crystal & symmetry & case & theory & remark & result & measured \\
\hline
tetragonal CaSr$_{4}$Zn & P4/mmm & - & PBEsol & without LO-TO splitting & highest optical phonon frequency at Γ 129 cm^-1 & - \\
monoclinic Ca$_{2}$Cu$_{3}$Ge$_{2}$P$_{2}$Pd & C2 & - & r2SCAN & - & formation energy per atom -0.63 eV atom⁻¹ & - \\
orthorhombic ScTe$_{3}$Tl & Cmc2$_{1}$ & constrained to the ScInTe$_{3}$ lattice & HSE06+D3(BJ) & - & calculated smallest valence-to-conduction band gap at the same k-point 0.581 eV & - \\
Ti2P2O9 & P21/c & -0.8% uniaxial strain along [010] & r2SCAN & doubtful & effective mass of electrons 5.59 mₑ & - \\
rhombohedral Al$_{3}$Co$_{3}$Si & R-3m & - & PBEsol & without LO-TO splitting & highest optical phonon frequency at Γ 446 cm^-1 & - \\
hexagonal GeNSn$_{2}$ & P6$_{3}$/mmc & - & PBEsol & - & formation energy per atom 0.31 eV atom⁻¹ & - \\
WRh7 & Fm-3m & - & r2SCAN & - & a-axis length 7.645 angstrom; D$_{calc}$ 13.44 g/cm3; average nearest-neighbor distance 2.703 angstrom & - \\
HfCu4Zn & F-43m & - & vdW-DF-C09 & - & formation energy per atom -0.20 eV atom⁻¹ & - \\
monoclinic BaCuSe$_{3}$Sn & P2$_{1}$/m & +2% (010) biaxial strain, out-of-plane dimension fixed & r2SCAN & - & density of states within about 0.4 eV of the Fermi energy 0.479 states/eV per atom; total energy per atom referenced to zero strain 5.145 meV atom⁻¹; average in-plane normal stress (+ tensile, − compressive) 1.378 GPa & - \\
orthorhombic SbSc$_{2}$Sn & Cmcm & - & LDA & doubtful: it includes the strain energy of another functional's geometry & formation energy per atom -0.84 eV atom⁻¹ & - \\
tetragonal ordered PdS$_{0.5}$Se$_{0.5}$ & P-4m2 & - & LDA (VWN) & - & density of states within about 0.2 eV of the Fermi energy 0.326 states/eV per atom; average Fermi velocity 2.134 10⁵ m/s & - \\
cubic CGa$_{2}$Ti$_{6}$ & Fm-3m & - & r2SCAN & - & volume per atom 15.2 Å³ per atom & - \\
orthorhombic AgF$_{2}$Na & Pmma & - & r2SCAN & - & formation energy per atom -2.02 eV atom⁻¹ & - \\
monoclinic CsH$_{2}$O$_{8}$P$_{2}$Sc & P2$_{1}$/c & [100] axis strained by +4.5%, remaining dimensions unchanged & HSE06 & - & calculated smallest valence-to-conduction band gap at the same k-point 6.801 eV & - \\
Y4As3Bi & Cmmm & - & optB86b-vdW & - & density of states within about 0.2 eV of the Fermi energy 0.122 states/eV per atom & - \\
tetragonal BaLa$_{4}$Y$_{4}$ & I4/mmm & - & PBEsol & - & D$_{calc}$ 5.679 g/cm3; average nearest-neighbor distance 3.547 angstrom; a-axis length 10.88 angstrom; unit-cell edge length c 5.176 angstrom; La-site bond length averaged over the 12 nearest neighbours 3.618 angstrom & - \\
orthorhombic Sc$_{5}$TiZn$_{6}$ & Immm & - & PBEsol & - & polycrystalline longitudinal sound velocity 5.351 km s⁻¹; polycrystalline transverse sound velocity 2.976 km s⁻¹; Debye temperature derived from elastic moduli 380.5 K & - \\
monoclinic Al$_{3}$CoCu$_{2}$HfLiSc & Pm & - & PET-OMat-S (machine-learned potential) & - & bulk elastic modulus 95 GPa & - \\
orthorhombic Cd$_{3}$Hg$_{2}$S$_{4}$Te & Imm2 & - & HSE06 & - & a-axis length 4.279 angstrom; b-axis lattice constant 4.286 angstrom; unit-cell edge length c 29.96 angstrom; D$_{calc}$ 6.008 g/cm3; average nearest-neighbor distance 2.591 angstrom & - \\
TlCu3Se2 & C2/m & +1.5% biaxial strain in the (001) plane & HSE06 & - & a-axis length 15.47 angstrom; b-axis lattice constant 4.068 angstrom; unit-cell edge length c 8.446 angstrom; D$_{calc}$ 7.457 g/cm3; average nearest-neighbor distance 2.574 angstrom; shortest Se nearest-neighbour distance 2.393 angstrom & - \\
CaCuF6 & R-3 & - & vdW-DF-C09 & doubtful: it includes the strain energy of another functional's geometry & formation energy per atom -2.26 eV atom⁻¹ & - \\
Rb4NaH5 & R-3m & - & PBEsol & - & volume per atom 23.4 Å³ per atom & - \\
triclinic C$_{8}$H$_{6}$N$_{2}$O$_{2}$Te$_{4}$ & P-1 & biaxially strained by -3% in the (010) plane & HSEsol & - & calculated band-gap energy 0.00 eV & - \\
trigonal Ir$_{4}$Si$_{5}$V & P3m1 & - & mBEEF & doubtful: it includes the strain energy of another functional's geometry & formation energy per atom -0.47 eV atom⁻¹ & - \\
AmOBr & - & sheet & rev-vdW-DF2+U+SOC & - & largest atomic spin magnetic moment 5.765 μB; maximum absolute local orbital moment 1.724 μB & - \\
ZnVAlO4 & Imma & no spin & PBEsol & doubtful: it relaxed to a cell whose proportions differ from the given one's by over 8% & volume per atom 9.8 Å³ per atom & - \\
trigonal Al$_{2}$InO$_{6}$Sc & P-3m1 & - & PBEsol & - & effective mass of electrons 0.43 mₑ & - \\
trigonal CoPt$_{2}$Si$_{3}$Ti$_{3}$ & P3m1 & biaxially strained by -2% in the (0001) plane & r2SCAN & - & a-axis length 3.917 angstrom; unit-cell edge length c 10.82 angstrom; D$_{calc}$ 7.817 g/cm3; average nearest-neighbor distance 2.447 angstrom; shortest Co nearest-neighbour distance 2.416 angstrom; distance from Co to its farthest first-shell neighbor 2.789 angstrom & - \\
tetragonal CoRhSi$_{2}$Sr$_{2}$ & P-4m2 & - & HSE06 & - & calculated band-gap energy 0.00 eV & - \\
orthorhombic Mo$_{2}$Se$_{8}$TaV & Pmm2 & - & HSE06+D3(BJ) & - & density of states within about 0.4 eV of the Fermi energy 0.202 states/eV per atom; spin polarisation near the Fermi level -19.45 %; largest atomic spin magnetic moment 1.141 μB & - \\
IrSn4 & Ccce & +2% uniaxial strain along [001] & vdW-DF2 & - & calculated band-gap energy 0.00 eV & unstrained IrSn4 (I41/acd): band gap = 0 eV (a metal, no gap) \\
tetragonal SbV$_{2}$ & I4/mmm & - & r2SCAN-L & - & formation energy per atom -0.02 eV atom⁻¹ & - \\